Computed values

At the HSE06+D3(BJ) level, ordered W0.5Mo0.5S2 in P-6m2 (uniaxially strained by -3% along [11-20]) shows a calculated VBM–CBM gap of 1.52 eV. In the lab, unstrained W0.5Mo0.5S2 (alloy, P63/mmc) shows a band gap of 1.4 eV (photoluminescence at ambient conditions).
According to rVV10, titanium monofluoride in R-3m ((0001) in-plane biaxial strain of +1%) (remark: doubtful: the average over energy may be far from the value at the Fermi level itself, and can even change the other way) has a density of electronic states g(E) within roughly 0.2 eV on either side of the Fermi level of 0.407 states/eV per atom and a ⟨vF⟩ of 1.263 10⁵ m/s.
According to r2SCAN, RbK3I4Br2Cl2 in P1 has a bulk modulus K of 11 GPa.
According to r2SCAN, BaYCuSe3 in Cmcm has a longest Se–X distance (X = first-shell neighbor) of 2.829 Å.
At the HSE06 level, SrRhNi in Imma shows a mean atomic volume of 17.7 Å³/atom.
At the LAK level, YAu2Si2 in I4/mmm (cell parameters taken from YFe2Si2) shows a density of electronic states g(E) within roughly 0.2 eV on either side of the Fermi level of 0.195 states/eV per atom.
According to HSE06, CdSnSiO5 in C2/c (at 8 GPa) has a calculated lowest direct bandgap of 4.582 eV.
According to r2SCAN, GaB3N4 in P-43m has a directionally averaged hole effective mass (harmonic mean) of 0.641 m_e, an arithmetic mean of the Voigt and Reuss shear moduli of 246.1 GPa, an isotropic Young's modulus in the Voigt–Reuss–Hill (VRH) scheme of 587.5 GPa, a frequency of the highest optical mode at Γ in the computed cell of 1035 cm⁻¹, an energy of mixing ΔE_mix (reference states: BN and GaN, both in space group F-43m) of 347.3 meV atom⁻¹ and a ν_VRH of 0.194.
According to PET-OMAD-S (machine-learned potential), KCsMg2As2 in P4mm has a lowest ω_opt(Γ) (< 0 if imaginary) of 67.38 cm⁻¹, an average lattice thermal conductivity at 300 K of 1.899 W/(m K), a phonon thermal conductivity perpendicular to the c-axis at 300 K of 2.566 W/(m K), a lattice thermal conductivity κL along c at 300 K of 0.563 W/(m K) and an average lattice thermal conductivity of the isotopically pure crystal at 300 K of 1.921 W/(m K).
At the r2SCAN level, ScZrGe in P4/nmm shows a density of electronic states g(E) within roughly 0.2 eV on either side of the Fermi level of 0.587 states/eV per atom, a polarization-averaged intraband plasma energy of 3.015 eV, an unscreened plasma energy in the basal plane of 3.456 eV, a Drude plasma frequency for light polarized along c of 1.841 eV, a ⟨ρλ⟩ (orientational average) of 20.94 10⁻¹⁶ Ω m² and a resistivity–mean free path product in the basal plane of 16.65 10⁻¹⁶ Ω m².
At the r2SCAN level, Hf2Au3Zn in P4mm shows a mean atomic volume of 18.1 Å³/atom.
According to HSE06, CsGaCdBr6 in P312 has a mean atomic volume of 38.2 Å³/atom.